Computed values

## BaFe2As2 [I4/mmm], (101) slab, As termination above Fe
DFT (r2SCAN) results
work function: 4.37 eV
observed: BaFe2As2 (122-type iron arsenide, I4/mmm): work function 1.8 eV ((001) face, photoemission spectroscopy)

## rock-salt InTe, (111) slab, half a layer of In termination above Te
r²SCAN+rVV10 results
work function: 4.13 eV